Crystal, Case, lab value, Method, Volume [Å³/atom]
nordenskiöldine (CaB₂SnO₆), at 6 GPa, CaB2SnO6 (R-3) at ambient pressure: volume = 10.96 Å³/atom (diffraction), PET-OMat-S (machine-learned potential), 11